Computed values

Measurements on unstrained SrNi2As2 (ThCr2Si2-type tetragonal, I4/mmm) find a = 4.137, c = 10.188 Å (single crystal, 124 K, single-crystal x-ray diffraction). PBE gives SrNi2As2 (I4/mmm, #139) ((001) biaxial strain ε∥ = +1.2%, ordered-cell indexing) a unit-cell parameter a of 4.208 Å and a c-axis lattice parameter of 10.34 Å. PBE predicts that a sheet of GeTe has an EA of 3.37 eV. LDA gives a sheet of Sc2F3Br3 (R3) (3 layers) (remark: doubtful) an ionization energy of 5.24 eV. PBEsol predicts that an Ag-for-Cd substitution in Nb2Cd3P4 (P-43m, #215) (1/12 substitution) has an average DOS within approximately ±0.4 eV of the Fermi level of 0.558 states/eV per atom. r2SCAN predicts that an As-for-Te substitution (site 3 of 5) in Ge2InSbTe5 (P3m1, #156) (1/20 substitution) has an average DOS within approximately ±0.4 eV of the Fermi level of 0.242 states/eV per atom. LDA predicts that a Mn-for-Si substitution in zinc-blende Si0.5Ge0.5 (1/27 substitution) (remark: doubtful: the moment doesn't fit the electron count, so bands are partly filled on this k-mesh) has a net magnetic moment of the simulation cell (spin only) of 2.753 μ_B and a maximum local spin moment of 2.991 μ_B. PBE predicts that Li2IrReO6 (R-3) has a unit-cell parameter a of 5.143 Å, a c-axis lattice parameter of 13.34 Å, a mass density of 7.957 g cm⁻³, a mean nearest-neighbor separation of 1.933 Å and a minimum nearest-neighbour distance of 1.918 Å. PET-MAD-S 1.6 (machine-learned potential) predicts that a (001) slab of scheelite-type yttrium orthovanadate (thickness t = 11.3 Å) has a specific surface energy of 0.83 J m-2. LDA gives a (11-20) slab of ordered Sc0.75Al0.25N (R-3m, #166) (thickness t = 7.8 Å) an EA of 3.22 eV. PBE+D3(BJ) gives neutral interstitial F in TaSnSe4 (P-3m1, #164) (calculated in a cell of 24 atoms) an average DOS within approximately ±0.4 eV of the Fermi level of 0.286 states/eV per atom. LDA gives B substituting for C in hexagonal WC (P-6m2) (under -3% of biaxial strain in the (0001) plane, 1 in 18) an average DOS within approximately ±0.4 eV of the Fermi level of 0.194 states/eV per atom. PBE gives a (10-10) slab of wurtzite copper(I) iodide (P6_3mc, #186) (thickness t = 7.4 Å) a mean nearest-neighbor separation of 2.559 Å, an extent of the slab's atomic coordinates along the surface normal of 5.249 Å and a minimum nearest-neighbour distance of 2.522 Å. PET-OMat-S (machine-learned potential) predicts that the (100) surface of IrCoSi2 (P21) (13.7 Å film) has a specific surface energy of 1.96 J m-2. PW91 gives a (100) slab of ordered CoGe0.5Si0.5 (P2_1, #4) (thickness t = 13.6 Å) a WF of 4.41 eV. PBEsol gives ZrOSe (P4/nmm, #129) an average volume per atom of 14.6 Å³ per atom. Experimentally, GaN (P63mc) has a formation enthalpy of -37.7 kcal/mol, or -0.817 eV/atom (N2 equilibrium pressure). PBEsol gives zinc-blende gallium nitride (F-43m, #216) a formation energy per atom of -0.60 eV atom⁻¹.